Calculated properties

When tetragonal ThPtSi (space group No. 109) is calculated with PBEsol, the lowest principal resistivity ρ_min at 300 K (phonon scattering only) is 81.11 μΩ cm, the ratio of the resistivity along the least conductive direction to that along the most conductive is 2.53, the phonon-limited electrical resistivity at 77 K from the Ziman formula is 20.50 μΩ cm, the temperature coefficient of resistivity (TCR) due to electron-phonon scattering at 300 K is 0.35 % per K, the τ_Drude(300 K) is 4.9 fs and the plasma frequency (PBEsol) is 3.13 eV. Experiment gives Br2 (solid, Cmce) a density of 4.05 g/cm³. We ran rev-vdW-DF2 on orthorhombic Br (space group No. 63) and found that its mass density is 4.25 g/cc. When NbNBr2 (space group Cmcm) is calculated with r2SCAN+D4, the mass density is 3.61 g/cc. When LaAu2Si2 (space group I4/mmm) is calculated with r2SCAN+rVV10, the heat of formation is -0.70 eV atom⁻¹. We ran r2SCAN+rVV10 on Hf2Cl7 (space group C2) and found that its mass density is 3.77 g/cc, its energy relative to competing phases is 37 meV per atom and its cohesion energy is 4.59 eV atom⁻¹. We ran r2SCAN on Au4Si (space group I-42m) and found that its mass density is 15.03 g/cc, its energy relative to competing phases is -15 meV per atom, its cohesion energy is 3.69 eV atom⁻¹ and its electronic DOS g(E_F) is 0.098 per eV per atom. We ran r2SCAN+rVV10 on hexagonal Li2Zn5 (space group No. 191) and found that its intraband plasma frequency maximised over crystal directions is 6.69 eV and its ħω_p,max − ħω_p,min is 0.07 eV. When tetragonal CsMg4Bi3 (space group No. 123) is calculated with PBE, the mass density is 5.13 g/cc, the energy relative to competing phases is -56 meV per atom and the cohesion energy is 2.17 eV atom⁻¹. We ran DD-RSH-CAM with spin-orbit coupling on Al2Se3 (space group Cc) and found that its calculated minimum direct energy gap less the fundamental gap with the dielectric-dependent range-separated hybrid DD-RSH-CAM is 0.01 eV. When TaSb (space group P-6m2) is calculated with r2SCAN+rVV10, the heat of formation is 0.00 eV atom⁻¹. When K2Th2P3F (space group R3m) is calculated with r2SCAN, the total magnetic moment per atom is 0.00 μ_B/atom. When K2Pb2S3 (space group C2/c) is calculated with r2SCAN, the total magnetic moment per atom is 0.00 μ_B/atom. We ran PBEsol on tetragonal MgIr4Al3 (space group No. 123) and found that its volume per atom is 13.6 Å³ per atom. When orthorhombic LiPdH (space group No. 47) is calculated with r2SCAN, the mass density is 6.42 g/cc, the energy relative to competing phases is 37 meV per atom and the electronic DOS g(E_F) is 0.13 per eV per atom. We ran PBEsol with the coupling to phonons on tetragonal LaRu2Ga2B (space group No. 123) and found that its electronic specific heat coefficient γ is 4.07 mJ/(mol K²). When monoclinic TlGeF3 (space group No. 8) is calculated with rev-vdW-DF2, the mass density is 5.55 g/cc and the energy relative to competing phases is 31 meV per atom. We ran r2SCAN on triclinic Ta3Ru4Rh2B6 (space group No. 1) and found that its volume per atom is 11.3 Å³ per atom. When cubic ThNF (space group No. 216) (temperature: 300) is calculated with Boltzmann equation in PET-MAD, on a structure that the potential relaxed and DFT didn't, the MLIP-BTE ⟨κ_lat⟩ at 300 K is 8.06 W/(m K), the lattice thermal conductivity (LTC) along the highest-LTC direction, MLFF-based BTE, 300 K is 8.06 W/(m K), the lowest principal lattice thermal conductivity (LTC) at 300 K from a phonon BTE calculation with a machine learning potential (MLP) is 8.06 W/(m K), the anisotropy factor κ_lat(max)/κ_lat(min) at T = 300 K from the BTE with MLIP force constants is 1.00, the direction-averaged LTC in the isotopically pure limit at 300 K (MLP-based phonon BTE) is 8.06 W/(m K) and the average fractional linewidth Γ/ω at T = 300 K from the phonon BTE with an ML potential is 3.6 %. We ran r2SCAN+rVV10 on ScGe2AsI2 (space group P3m1) and found that its total magnetic moment per atom is 0.00 μ_B/atom. When PtZnGe (space group Pnma) is calculated with PBEsol, the calculated electronic band gap is 0.00 eV. When rhombohedral (H3O)LiSO4 (space group No. 146) is calculated with PBEsol, the mass density is 1.68 g/cc. Experimentally, LuPd (Pm-3m) has a volume of 20.04 Å³/atom (diffraction). We ran PBE on CsCl-type LuPd (space group Pm-3m) and found that its volume per atom is 20.5 Å³ per atom. We ran r2SCAN on KCl (space group P63/mmc) and found that its total magnetic moment per atom is 0.00 μ_B/atom. We ran r2SCAN on rhombohedral CsLuTe2 (space group No. 166) (remark: without LO-TO splitting) and found that its highest optical phonon frequency at Γ is 142 1/cm. We ran r2SCAN on cubic Mn3GeC (space group No. 221) and found that its shear modulus is 62.1 GPa and its Young's modulus (Y) is 154 GPa. We ran r2SCAN+rVV10 with independent particles and HSE06's gap, where absorption reaches 1 per μm on Rb2Na2BaP2 (space group R-3m) and found that its E(α = 1 μm⁻¹) is 0.77 eV. When monoclinic Ca2BrCl3 (space group No. 4) is calculated with r2SCAN+rVV10, the calculated electronic band gap is 5.59 eV. When monoclinic LaSbN2 (space group No. 15) is calculated with r2SCAN+rVV10 with independent particles and HSE06's gap, where absorption reaches 1 per μm (remark: by direct transitions alone, 0.84 eV above the indirect gap), the E(α = 1 μm⁻¹) is 2.02 eV. We ran HSE06+D3 on trigonal Cs2O (space group No. 164) and found that its total magnetic moment per atom is 0.00 μ_B/atom. When orthorhombic Mg3Hg2In (space group No. 51) is calculated with PBEsol, the volume per atom is 21.0 Å³ per atom. We ran r2SCAN on rhombohedral NbIO6 (space group No. 148) and found that its heat of formation is -1.32 eV atom⁻¹. When monoclinic TaWAs4 (space group No. 8) (wavelength: 633, thickness: 10) is calculated with r2SCAN, the smallest eigenvalue of the plasma frequency tensor is 2.68 eV, the R(633 nm) is 45 %, the localised surface plasmon Q factor (−ε_1/ε_2) for 633 nm light is 0.00, the color coordinate L* is 74, the color coordinate a* is -1 and the CIELAB b* is 0.00.